Crystal; Space group; System; experiment; Method; Remark; Magnetic moment [μB/atom]
Ni4Au; Immm; -; -; rVV10; -; 0.4
PrSCl; P4/nmm; -; -; M06-SX; -; 0.7
MnFeNi4Ga2; P4/mmm; -; -; DFT (PBEsol); -; 0.9
AlB2-type CrB2; -; -; -; DFT (PBEsol); -; 0.2
UCuP2; P4/nmm; -; UCuP2 (I4/mmm): saturation moment per atom = 0.245 μB (single crystal, magnetisation); HISS; -; 0.5
MgMnW2O8; P2; 1 + 1 superlattice; -; mTASK; not the ground state; 0.4
Ti4CrMoCo2; P4/mmm; 1 + 1 superlattice; -; WC; -; 0.1
Hf2TaNbMn4; P4/mmm; superlattice, 1/1 stacking; -; SCAN; -; 0.1
Sr2FeCuO4; Amm2; superlattice, 1/1 stacking; -; r2SCAN meta-GGA; -; 0.5
Ru2Co2Cu2AlGa; P4mm; superlattice, 2/2 stacking; -; DFT (PBEsol); -; 0.4
BaMg2Co; Cmcm; -; -; r2SCAN meta-GGA; -; 0.3
Fe2Ga; P-3m1; -; -; DFT-LDA; -; 1.4
Cr4AsP; P4/nmm; 2 + 2 superlattice; -; DFT (PBEsol); not the ground state; 1.2
TaMnO2F4; P4/mmm; superlattice, 1/1 stacking; -; r2SCAN meta-GGA; -; 0.5
IrNi4; I4/m; -; -; MS-B86bl; -; 0.5
Mn2NiPdAl4; Pmmm; 1 + 1 superlattice; -; LAK; -; 0.8
IrFe2Co2Ni; P2; superlattice, 1/1 stacking; -; DFT-LDA; -; 1.2
Mg2CoCd3; R-3m; -; -; HSE03; -; 0.3
TiCrAu10; Pmma; superlattice, 2/2 stacking; -; DFT (PBEsol); -; 0.4
ZnCoPd6; P-3m1; superlattice, 2/2 stacking; -; HSE06 hybrid DFT; -; 0.4
D03 Fe3Ga; Fm-3m; -; -; WC; -; 1.5
BaSrCuO3; Pmmm; superlattice, 1/1 stacking; -; HSE06 hybrid DFT; doubtful; 0.0
MnSeS; P3m1; superlattice, 1/1 stacking; -; r2SCAN+SOC; -; 1.0
Ni3Cd; P63/mmc; -; -; HSE03; -; 0.5